Computed values

Formula & Symmetry & System & Functional & Calculated smallest direct gap [eV] & observed \\
\hline
marcasite FeS$_2$ & - & +1.6% uniaxial strain along [001], other dimensions held & GW (G0W0@PBE) & 1.018 & - \\
Pb$_3$Ge$_2$Te$_5$ & R$\bar{3}$m, no. 166 & +2% biaxial strain in the (10-10) plane & GGA-PBEsol & 0.514 & - \\
tetragonal rutile SnO$_2$ & - & +1.5% shear strain between [100] and [001] & GW (G0W0@PBE) & 1.733 & unstrained SnO2 (rutile, P42/mnm): band gap = 3.8 eV (powder, UV-vis-NIR diffuse reflectance) \\
Sr$_2$SnTiO$_6$ & Pmm2, no. 25 & - & GGA-PBE & 2.729 & - \\
GeO$_2$ & P6$_2$22, no. 180 & on the lattice of TiO2 & HSE06 & 3.326 & unstrained GeO2 (rutile, P42/mnm): band gap = 4.68 eV \\
ZrSnO4 & Cmmm & - & GGA-PBEsol & 2.120 & - \\
zinc-blende ZnSe & F-43m & - & B3LYP & 2.628 & band gap = 2.7 eV (zincblende, 298 K) \\
Pb3HfTi2O9 & P4/mmm & - & HSE06 & 2.898 & - \\
ScInN2 & Cm & -2.25% uniaxial strain along [010], other dimensions held & GGA-PBE & 1.346 & - \\
Rb$_4$PdPtC$_4$ & C2/m, no. 12 & - & HSE06@PBE & 2.225 & - \\
CdZn$_3$Se$_2$Te$_2$ & Pm, no. 6 & +2.4% biaxial strain in the (001) plane & HSE06@PBE & 1.391 & - \\
KMgSb & P4/nmm, no. 129 & - & GW (G0W0@PBE) & 1.985 & - \\
W$_3$MoS$_4$Se$_4$ & Cm, no. 8 & -1.6% biaxial strain in the (100) plane & GFN1-xTB (tight binding) & 1.513 & - \\
PbBe$_4$SSe$_4$ & Imm2, no. 44 & on the lattice of CdBe4SSe4 & r2SCANh & 1.949 & - \\
ordered Sc$_{0.6}$In$_{0.4}$N & I4/mmm, no. 139 & - & GGA-PBEsol & 0.489 & - \\
BaO & P4/nmm, no. 129 & - & HSE06 & 4.274 & BaO (NaCl type, Fm-3m): smallest direct gap = 3.98 eV (single crystal, 2 K, direct gap at X point) \\